Calculated properties

Formula & Symmetry & Method & Remark & Atomic volume [Å^3/atom] & measured \\
\hline
BaSrNiF6 & #156 & WC & - & 13.3 & - \\
ZrPtAl & #189 & PBEsol+SOC & - & 17.4 & - \\
Lu2PdPtSi2 & #7 & DFT (PBEsol) & doubtful: it relaxed to a cell whose proportions differ from the given one's by over 8% & 18.8 & - \\
AgCuZn2 & #166 & MACE-MPA-0 (machine-learned potential) & - & 14.8 & - \\
TaPt2 & #139 & PET-MAD-S 1.6 (machine-learned potential) & - & 16.2 & TaPt2 (Cmcm): volume = 15.90 Å³/atom (diffraction) \\
MoPt2 & #65 & DFT (PBEsol) & - & 15.1 & MoPt2 (Immm): volume = 14.77 Å³/atom (diffraction) \\
Mg8Ag2In & #44 & DFT (PBEsol) & - & 20.9 & - \\
MgCdZnS3 & #186 & HSE06 hybrid DFT & - & 22.7 & - \\
Ag3Pd5 & #44 & r2SCAN meta-GGA & - & 15.7 & - \\
YRhAu2 & I-4m2 & DFT (PBEsol) & - & 17.8 & - \\
Na3AsS4 & #31 & PET-MAD-S 1.6 (machine-learned potential) & - & 27.0 & - \\
La2Ni2O5 & #15 & DFT (PBEsol) & doubtful & 12.1 & - \\
SrAu2AgAl2 & #164 & DFT (PBEsol) & - & 20.7 & - \\
ordered Hf0.5Zr0.25Ti0.25Se2 & #12 & r²SCAN+D3(BJ) & - & 25.1 & - \\
Cs2PbSn2Te4 & #12 & DFT (PBEsol) & - & 38.4 & - \\
D024 TiPd3 & - & r2SCAN meta-GGA & - & 14.8 & TiPd3 (Pm-3m): volume = 13.94 Å³/atom (diffraction) \\
HfTaSe2Te2 & #12 & r²SCAN+D3(BJ) & - & 26.1 & - \\
Zr3Pt3Al2Ga & #38 & DFT (PBEsol) & - & 17.4 & - \\
BiNbO4 & #15 & HSE06 hybrid DFT & - & 13.1 & BiNbO4 (P-1): volume = 13.55 Å³/atom (diffraction) \\
CrAg8 & #139 & r2SCAN meta-GGA & - & 17.2 & - \\
TiO2 & #62 & r2SCAN meta-GGA & - & 16.6 & TiO2 (P42/mnm): volume = 10.41 Å³/atom (diffraction) \\
Sc2MoGa5 & I4mm & DFT (PBEsol) & - & 16.3 & - \\
LiCd2GaSe4 & #121 & r2SCAN meta-GGA & - & 26.1 & - \\
K3Ag3SbAs & #160 & HSE06 hybrid DFT & - & 30.4 & - \\